Simulation summary

Task: estimate the r2SCAN+rVV10 result for Bi<sub>4</sub>Au<sub>3</sub>Gd<sub>3</sub> in I-43d.
Answer: formation energy -0.77 eV/atom

Task: estimate the DFT (r2SCAN) result for Ca2Zr3O8 in Pm.
Answer: theoretical band gap 4.50 eV

Q: What does DFT (r2SCAN) give for IrGe in Pnma?
A: The density is 14.08 g/cm³, the energy above competing phases is -15 meV/atom, the cohesive energy is 5.84 eV/atom and the states at Fermi level is 0.51 per eV per atom.

Task: estimate the DFT (r2SCAN) result for MnTlF<sub>4</sub> in C2/c.
Answer: density 6.11 g/cm³, energy above competing phases -36 meV/atom and cohesive energy 4.08 eV/atom

Q: What does DFT (r2SCAN) give for Mg4CdSeS4 in I-4?
A: The net magnetic moment is 0.00 μB/atom.

Task: estimate the DFT-PBE result for CeOs2Ir2B4 in P-4.
Answer: volume 12.9 Å³/atom

When CaSO4 (Cmcm) is measured, the volume is 12.73 Å³/atom (diffraction).
Task: estimate the DFT-PBE result for CaSO<sub>4</sub> in I4<sub>1</sub>/amd.
Answer: volume 12.9 Å³/atom

Task: estimate the hybrid DFT (HSE06) result for PdRb<sub>2</sub>I<sub>3</sub>Cl in Amm2.
Answer: theoretical least direct gap 1.99 eV

Q: What does DFT (r2SCAN) give for Ta<sub>2</sub>Sr<sub>4</sub>O<sub>9</sub> in C2/c?
A: The density is 6.58 g/cm³, the energy above competing phases is 7 meV/atom and the cohesive energy is 6.51 eV/atom.

Experiment gives Cu2P2O7 (C2/c) a density of 4.15 g/cm³.
Q: What does vdW-DF3-opt2 give for beta-Cu<sub>2</sub>P<sub>2</sub>O<sub>7</sub>?
A: The density is 4.07 g/cm³ and the energy above competing phases is -21 meV/atom.

Q: What does DFT-PBE give for Al<sub>9</sub>Ag<sub>8</sub>Ce<sub>2</sub> in R-3m?
A: The net magnetic moment is 0.00 μB/atom.

Task: estimate the DFT (r2SCAN) result for Sn<sub>3</sub>Rh<sub>2</sub>Sc<sub>3</sub> in P6<sub>3</sub>/mcm (spin-restricted).
Answer: volume 19.7 Å³/atom

Task: estimate the DFT (r2SCAN) result for RhLaTe in R3m.
Answer: density 8.15 g/cm³, energy above competing phases 25 meV/atom and cohesive energy 5.15 eV/atom

As measured, NbLiO3 (trigonal, R3c) has a band gap of 4.0 eV.
Q: What does DFT-PBE give for NbLiO<sub>3</sub> in C2/c?
A: The theoretical band gap is 3.69 eV.

Task: estimate the DFT (r2SCAN) result for InCu<sub>2</sub>Ti<sub>2</sub> in P4/mbm (spin-restricted).
Answer: formation energy -0.17 eV/atom

Task: estimate the DFT (r2SCAN) result for orthorhombic CeCoAl2 in #63.
Answer: density 5.63 g/cm³, energy above competing phases 161 meV/atom, cohesive energy 4.31 eV/atom and states at Fermi level 0.77 per eV per atom

Q: What does r2SCAN+rVV10 give for ThPtC6 in P6/mmm?
A: The volume is 12.1 Å³/atom.

Task: estimate the DFT (r2SCAN) result for Hf3Pt3Sb4 in I-43d.
Answer: density 12.85 g/cm³ and cohesive energy 5.42 eV/atom

Q: What does DFT (r2SCAN) give for Fe<sub>2</sub>CuO<sub>2</sub>F<sub>4</sub> in P4<sub>2</sub>/mnm?
A: The net magnetic moment is 0.00 μB/atom.

Q: What does r2SCAN+rVV10 give for BiEuO<sub>4</sub> in C2/c?
A: The net magnetic moment is 0.00 μB/atom.

Task: estimate the DFT-PBE result for Hf<sub>2</sub>HgSrO<sub>6</sub> in R32.
Answer: volume 13.7 Å³/atom

Task: estimate the r2SCAN+rVV10 result for MoBrCl<sub>2</sub> in Cmc2<sub>1</sub>.
Answer: largest atomic moment 1.97 μB, magnetisation 0.00 T and lead of parallel spins over the best other order -66 meV per magnetic atom

Q: What does DFT (r2SCAN) give for Mo<sub>2</sub>VTaB<sub>4</sub> in Amm2?
A: The volume is 10.2 Å³/atom.

Task: estimate the DFT-PBEsol result for AgBaO<sub>2</sub> in P4/mmm.
Answer: density 7.07 g/cm³ and states at Fermi level 0.15 per eV per atom